* Ru2CuSn (P63/mmc): DFT-r2SCAN atomic volume 16.0 Å³/atom
* Cs<sub>3</sub>NaAu<sub>2</sub>Bi<sub>2</sub> (C2/m): HSEsol atomic volume 39.3 Å³/atom
* Mg<sub>3</sub>Mn<sub>2</sub>O<sub>5</sub> (I4/mmm): r2SCAN+U atomic volume 10.0 Å³/atom
* La<sub>2</sub>BeAlGeSi (P6<sub>3</sub>mc): DFT-r2SCAN atomic volume 22.2 Å³/atom
* Ga<sub>2</sub>TaSe<sub>5</sub> (Pc): r2SCAN+rVV10 atomic volume 25.4 Å³/atom
* cubic perovskite lithium barium hydride: DFT-r2SCAN atomic volume 12.8 Å³/atom
* Er<sub>2</sub>Mn<sub>2</sub>O<sub>7</sub> (Fd-3m): r2SCAN+U atomic volume 10.8 Å³/atom; vs experiment: volume 10.94 Å³/atom (diffraction)
* Au<sub>2</sub>VSb (C2/m): r2SCAN+rVV10 atomic volume 20.2 Å³/atom
* AlSnN (Pmn21): r2SCAN+rVV10 atomic volume 15.7 Å³/atom
* Sc<sub>2</sub>Fe<sub>3</sub>Ge<sub>2</sub>Si<sub>3</sub> (P4/mnc): DFT-r2SCAN atomic volume 14.0 Å³/atom
* yttrium monocarbide (C2/m): r2SCAN+rVV10 atomic volume 16.7 Å³/atom
* BaY<sub>2</sub>TiO<sub>6</sub> (Cmcm): DFT-r2SCAN atomic volume 13.9 Å³/atom
* Fe<sub>13</sub>Co<sub>2</sub>Rh<sub>5</sub> (I4/mmm): DFT-r2SCAN atomic volume 12.5 Å³/atom
* FePdF<sub>4</sub> (P-3): r2SCAN+U atomic volume 14.5 Å³/atom
* ScMnB<sub>4</sub> (Pbam): DFT-r2SCAN atomic volume 8.8 Å³/atom
* GeSiN2S (C2): r2SCAN+rVV10 atomic volume 14.5 Å³/atom
* Cu10In4Ga5AlS20 (P1): DFT-r2SCAN atomic volume 19.6 Å³/atom
* Cr(OH)Cl<sub>2</sub> (C2/c): r2SCAN+U atomic volume 17.0 Å³/atom
* AgCuPdO<sub>2</sub> (P-1): DFT-r2SCAN atomic volume 12.8 Å³/atom
* MgFe<sub>2</sub>Al<sub>2</sub>GeV<sub>2</sub>O<sub>12</sub> (R3): r2SCAN+U atomic volume 9.7 Å³/atom
* BiMoO<sub>4</sub> (P2<sub>1</sub>/c): r2SCAN+rVV10 atomic volume 13.0 Å³/atom
* BaMnZn2GeAs (Cmcm): DFT-r2SCAN atomic volume 21.6 Å³/atom
* yttrium oxide (I-42d): DFT-r2SCAN atomic volume 15.2 Å³/atom; vs experiment: Y2O3 (Ia-3): volume 15.07 Å³/atom (298 K, diffraction)
* dhcp Co (P63/mmc): DFT-r2SCAN atomic volume 10.7 Å³/atom; vs experiment: Co (Fm-3m): volume 11.13 Å³/atom (diffraction)